Calculated properties

PBE gives NdHf₂Rh₃Co₂ (Pbam) a unit-cell parameter a of 6.003 angstrom, a unit-cell parameter b of 10.28 angstrom and a lattice constant c of 4.374 angstrom.
PW91 gives rock-salt PbSe (Fm-3m) an E_form of -0.6 eV atom⁻¹. Experimentally, it has a formation enthalpy of -99.2 kJ/mol (give or take 0.031, by oxide-melt solution calorimetry).
PBE+D3(BJ) predicts that ordered SnS₀.₅Se₁.₅ (P3̄m1) has a cell volume per atom of 25 Å³ per atom.
SevenNet-0 (machine-learned potential) gives LiAlHf2O6 (P4/mmm) a frequency of the lowest Γ-point optical mode (negative values denote imaginary frequencies) of -319.5 cm⁻¹.
PBEsol predicts that potassium aluminum molybdate (KAlMo₂O₈) (P3̄m1) (pressure: 1.5 GPa) (remark: without LO-TO splitting) has a highest optical phonon frequency at Γ of 1008 cm⁻¹. In experiments on KAlMo2O8 (P-3m1) at ambient pressure, the highest zone-centre phonon is 1003 cm⁻¹ (powder, 295 K, Raman spectroscopy).
PBE+D3(BJ) gives Ti₂GeO₂ (I4̄m2) an E_form of -1.6 eV atom⁻¹.
PBEsol0 predicts that diamond cubic Si (Fd-3m) has a calculated lowest direct bandgap of 4.028 eV. In experiments on Si (Fd-3m), the smallest direct gap is 3.4 eV (300 K).
GFN1-xTB (tight binding) gives α-silicon nitride (+2.4% biaxial strain in (0001), no Poisson relaxation) a calculated electronic band gap of 4.4 eV. Measurements on unstrained Si3N4 (P31c) find an optical gap of 5.6 eV (powder, diffuse reflectance edge).
PBEsol predicts that SnSi5C6 (P3m1) (-3% uniaxial strain along [0001]) has a calculated electronic band gap of 0.7 eV.
LDA gives yttrium orthoaluminate (YAlO₃) (I4/mcm) a cell volume per atom of 10 Å³ per atom. In experiments on YAlO3 (P63/mmc), the volume is 12.34 Å³/atom (diffraction).
GW (G0W0@PBE) gives wurtzite beryllium telluride (P6₃mc) a calculated lowest direct bandgap of 3.815 eV. As measured, BeTe (F-43m) has a smallest direct gap of 4.1 eV (298 K).
SevenNet-0+D3(BJ) (machine-learned potential) gives ordered Hf₀.₅Zr₀.₅Cl₄ (P2) a cell volume per atom of 27 Å³ per atom.
PBEsol predicts that Cd4HgS5 (R3m) has an electron effective mass m* of 0.07 m_0.
PBE gives MgC₆ (P6/mmm) a D_calc of 1.295 g/cc, a mean distance to the closest neighbouring atom of 1.815 angstrom, a unit-cell parameter a of 4.267 angstrom, a lattice constant c of 7.835 angstrom and a mean Mg-site bond distance (CN = 30) of 4.457 angstrom.
PBE gives RuNiAl₂ (P4mm) a near-Fermi-level density of states (DOS, window half-width ≈ 0.4 eV) of 0.470 states/eV per atom.
GW (G0W0@PBE) gives α-tin(II) sulfide (Pnma) (+2.4% (100) biaxial strain) a calculated lowest direct bandgap of 1.564 eV. Measurements on unstrained SnS (orthorhombic, Pnma) find a smallest direct gap of 1.3 eV.
PET-OMAD-S (machine-learned potential) gives ordered Ga₀.₅Al₀.₅ (R3̄m) (-1% (0001) biaxial strain) a frequency of the lowest Γ-point optical mode (negative values denote imaginary frequencies) of 90.68 cm⁻¹.
LDA gives cadmium sulphide (CdS) (F4̄3m) (in the unit cell of CdSe) a bulk modulus of 38 GPa. Measurements on unstrained CdS (P63mc) find a bulk modulus of 59 GPa.
WC predicts that Co₂Cu₂Al (Imm2) has a total magnetic moment per atom of 0.5 μB/atom.
PBEsol predicts that CdInAlO₄ (R3m) (uniaxially strained by -1.5% along [0001]) has a strain-induced change in total energy of 1.665 meV atom⁻¹ and a longitudinal stress in uniaxial tension (+) or compression (−) of -2.851 GPa.
PET-OMat-S (machine-learned potential) gives HfWSe₅ (I4mm) (pressure: 3 GPa) a cell volume per atom of 38 Å³ per atom.
r2SCAN predicts that CdHgZn₂S₄ (P3m1) (-3% (0001) biaxial strain) has a calculated electronic band gap of 0.8 eV.
PBE+D3(BJ) predicts that BiSb₃Se₄Te₂ (Pm) (+3% (001) biaxial strain) has a maximum first-shell Se–neighbour separation r_max of 2.976 angstrom and a relative change in the (001) interplanar spacing of -3.367 %.
PBE predicts that Mg₂Cd₆S₃Se₅ (Cm) (+1% (001) biaxial strain) has a cell volume per atom of 28 Å³ per atom.
PBEsol predicts that Mg2GeSiN4 (P21) (-0.5% biaxial strain in the (010) plane) has an electron effective mass m* of 0.31 m_0.
PBEsol predicts that AlCu (P4/mmm) (-2.25% [110] uniaxial strain, lateral dimensions fixed) (remark: without LO-TO splitting) has a highest optical phonon frequency at Γ of 278 cm⁻¹.
PBEsol predicts that Co₂Ni₃Si₁₀ (Immm) (uniaxially strained by -1.5% along [100]) has a calculated electronic band gap of 0.0 eV.
r2SCAN gives WCu₅ (R3̄c) a cell volume per atom of 12 Å³ per atom.
HSE06@PBE gives Si₂CO₆ (C2) (pressure: 4 GPa) a calculated lowest direct bandgap of 8.891 eV.
r2SCAN predicts that Al3As2Sb (I-4m2) (+1.5% uniaxial strain along [001]) has an average lateral strain of -0.469 %.
PBE gives BaCaMg4Sb4 (P2/m) a harmonic mean of the directional hole effective masses of 0.235 m_0.
PBEsol predicts that Hg3Sb (Pmmm) has a calculated electronic band gap of 0.0 eV.